First-principles data

| compound | symmetry | functional | average volume per atom [A^3/atom] | lab value |
|---|---|---|---|---|
| Pd2Sr13 | P-1, no. 2 | r²SCAN | 50.0 | - |
| BaPdSn4 | Cmcm, no. 63 | r²SCAN | 26.9 | - |
| CuLa2Rh3 | R-3m, no. 166 | r²SCAN | 18.4 | - |
| Cl4Cs2I2V | Immm, no. 71 | r2SCAN+U+rVV10 | 32.8 | - |
| Bi2Cs2Ga2O7 | P-3m1, no. 164 | r²SCAN | 21.0 | - |
| Cl5IK6 | C2/m, no. 12 | r2SCAN+rVV10 | 32.4 | - |
| CuFeGe | P4/nmm, no. 129 | r²SCAN | 13.3 | - |
| NH4Y(C2O4)(SO4)·H2O | P21/c, no. 14 | r2SCAN+rVV10 | 9.3 | - |
| Al2GaNb | I-4m2, no. 119 | r²SCAN | 15.6 | - |
| As6BaCo10 | Pnma, no. 62 | r²SCAN | 14.7 | volume = 14.82 Å³/atom (diffraction) |
| AuPSe4 | P-1, no. 2 | r2SCAN+rVV10 | 28.6 | - |
| Ni4Rh3Zn | I4/mmm, no. 139 | r²SCAN | 12.3 | - |